{"formula": "Ga3InP2As2", "sg": "Pmm2", "case": "neutral phosphorus vacancy defect (Vac_P) (next to 2 Ga and 2 In), biaxially strained by +1% in the (001) plane (tetragonal {001}), cell of 32 atoms, relative to the elemental phases", "xc": "DFT-PBE", "remark": "doubtful: it includes the strain energy of another functional's geometry", "formation energy [eV]": 2.4}
{"formula": "Ga4Te3Se", "sg": "P3m1", "xc": "PBE+D3(BJ)", "lattice constant a [Å]": 4.008, "lattice constant c [Å]": 16.46, "density [g/cm³]": 5.371, "mean distance to the nearest neighbour [Å]": 2.536, "mean distance from Se to its 3 nearest neighbours [Å]": 2.548}
{"formula": "delafossite AgInO2", "sg": "R-3m", "xc": "r2SCAN+rVV10", "shear modulus (Hill average) [GPa]": 30.02, "Young's modulus (Hill average) [GPa]": 83.71, "elastic constant C11 [GPa]": 186.2, "elastic constant C12 [GPa]": 78.41, "elastic constant C13 [GPa]": 92.01, "elastic constant C33 [GPa]": 336.4}
{"formula": "Zn4SeS3", "sg": "P-43m", "xc": "PBE+D4+U", "calculated band gap [eV]": 2.4}
{"formula": "ZnMgGe2O6", "sg": "Pmc2_1", "case": "neutral magnesium vacancy defect (Vac_Mg), pure-element reservoirs, 40-atom supercell", "xc": "DFT-PBE", "formation energy [eV]": 8.3}
{"formula": "(11-20) AlInZnS4 surface", "sg": "R3m", "case": "7.9 Å thick", "xc": "hybrid DFT (HSE06)", "electron affinity [eV]": 4.0}
{"formula": "(100) Ag2Na3Cl5 surface", "sg": "C2/m", "case": "11.5 Å thick", "xc": "DFT-PBE", "electron affinity [eV]": 4.4}
{"formula": "Nb2TaTiC4", "sg": "P4mm", "case": "neutral titanium vacancy defect (Vac_Ti), pure-element reservoirs, 32-atom supercell", "xc": "DFT (r2SCAN)", "formation energy [eV]": 6.0}
{"formula": "wurtzite InP", "sg": "P63mc", "case": "(10-10) surface, 3.6 Å film", "xc": "PBE+D3", "surface energy [J/m²]": 0.6, "experiment": "InP (F-43m): surface energy = 0.86 J/m² (single crystal, (110) face, indentation bend fracture)"}
{"formula": "scheelite-type hafnium germanate", "case": "neutral germanium on the hafnium site (Ge_Hf), 24 atoms/cell", "xc": "HSE06@PBE", "calculated widest gap near the Fermi level [eV]": 3.454, "calculated gap between filled and empty levels [eV]": 3.454}
{"formula": "(11-20) trigonal LN surface", "case": "7.7 Å thick", "xc": "HSE06@PBE", "calculated band gap [eV]": 4.9, "experiment": "bulk LiNbO3 (R3c): optical gap = 3.78 eV"}
{"formula": "(11-20) HgCdS2 surface", "sg": "P3m1", "case": "4.2 Å thick", "xc": "DFT-PBE", "ionization energy [eV]": 5.9}
{"formula": "CrAgP2Se6", "sg": "C2", "case": "two-dimensional crystal, 1L", "xc": "DFT-PBE", "electron affinity [eV]": 4.4}
{"formula": "Ge2SbInS5", "sg": "P3m1", "case": "two-dimensional crystal, N = 2 layers", "xc": "r2SCAN+SOC", "remark": "doubtful", "electron affinity [eV]": 4.7}
{"formula": "(010) InY4N5 surface", "sg": "Immm", "case": "7.3 Å thick", "xc": "PET-OMat-S (machine-learned potential)", "surface energy [J/m²]": 0.9}
{"formula": "CsCl-type MgAu", "xc": "PET-OMat-S (machine-learned potential)", "volume [Å³ per atom]": 18, "experiment": "volume = 17.48 Å³/atom (diffraction)"}
{"formula": "Sn2ZrPtS8", "case": "sheet", "xc": "PET-MAD-S 1.6 (machine-learned potential)", "energy of mixing from SnPtS4 and SnZrS4 as such sheets [meV/atom]": 28.07}
{"formula": "Si3CGe2", "sg": "I-4m2", "case": "(100) surface, 3.6 Å film", "xc": "DFT-PBEsol", "surface energy [J/m²]": 0.9}
{"formula": "Zr2BC", "sg": "R-3m", "xc": "AM05", "volume [Å³ per atom]": 13}
{"formula": "YSc5N6", "sg": "P2/m", "case": "neutral N vacancy (site 3 of 4), 24-atom cell", "xc": "DFT (r2SCAN)", "mean outward shift of the defect site's first shell of neighbours [Å]": 0.062, "largest shift of a host atom [Å]": 0.108}
{"formula": "δ-Al3Ni2", "sg": "P-3m1", "case": "(0001) surface, 19.6 Å film", "xc": "DFT (r2SCAN)", "density of states within about 0.2 eV of the Fermi level [states/eV per atom]": 0.242}
{"formula": "NaLiTa2O6", "sg": "R3", "xc": "DFT-PBE", "lattice constant a [Å]": 5.398, "lattice constant c [Å]": 13.89}
{"formula": "MoWS3Se", "sg": "Pm", "case": "two-dimensional crystal, 1L", "xc": "PBE+rVV10L", "remark": "doubtful", "ionization energy [eV]": 5.8}
{"formula": "(010) Fe2Co surface", "sg": "Cmmm", "case": "5.9 Å thick", "xc": "MEAM (force field)", "surface energy [J/m²]": 2.4}